Computed values

Li-Ni-In compound Li$_{2}$NiIn (space group F$\bar{4}$3m, No. 216), neutral Ni monovacancy (V$_\text{Ni}$), 32-atom cell | PBEsol | DOS within ~0.4 eV of E$_{F}$ 0.433 states/eV per atom
SnGeSe4 (space group P2/m), sheet, 2 layers | PBE+D3(BJ) | cleavage energy E$_{cl}$ 0.39 J/m^2
(0001)-oriented hcp Ru surface, 8.6 Å film | PBE | workfunction 5.01 eV; vs observed: work function = 5.52 eV (single crystal, (0001) face, photoemission)
ordered MoS$_{1.5}$Se$_{0.5}$ (space group P2$_{1}$/m, No. 11), free-standing 2D crystal, 3 layers | rev-vdW-DF2 (remark: doubtful) | m$_{e}$* 0.63 m₀
Zr$_{4}$Co$_{2}$FeNiIn$_{2}$ (space group Amm2, No. 38) | PBEsol | formation energy from the elements -0.39 eV/atom
Sn3SiC4 (space group P-43m), neutral H interstitial, 32-atom cell, from the pure elements | WC (remark: doubtful: it includes the strain energy of another functional's geometry) | formation enthalpy 2.11 eV
Ta-Nb-Co compound TaNb$_{2}$Co$_{3}$ (space group P4/mmm, No. 123) | r2SCAN | lattice parameter a 3.075 angstrom | c 9.252 angstrom
antiperovskite Li$_{3}$OBr | PBEsol | lattice parameter a 3.938 angstrom; vs observed: a = 4.056 Å (diffraction)
zinc-blende CdTe (space group F-43m) | PBE | computed minimum vertical band gap 0.790 eV; vs observed: band gap = 1.44 eV
Ta2Br5Cl3 (space group Cm) | r2SCANh | computed energy gap 1.84 eV
Mg$_{2}$Cd$_{6}$Se$_{4}$Te$_{3}$S (space group Cm, No. 8) | MACE-MPA-0+D3(BJ) (machine-learned potential) | modulus of rigidity (Hill average) 12.67 GPa | polycrystalline Young's modulus (Hill) 34.63 GPa | largest normal-mode wavenumber at the simulation cell's Brillouin-zone center 313.4 cm⁻¹ | MgCd$_{3}$Se$_{2}$Te$_{2}$–MgCd$_{3}$Se$_{2}$S$_{2}$ mixing energy (Pm endmembers as reference) 5.426 meV/atom | Hill-averaged Poisson ratio 0.366 | longitudinal sound speed in the polycrystalline material 3.463 km s⁻¹
indium telluride (InTe) (space group R3m, No. 160), free-standing 2D crystal, 1 layer | r2SCAN+D3(BJ) | ionization energy 5.72 eV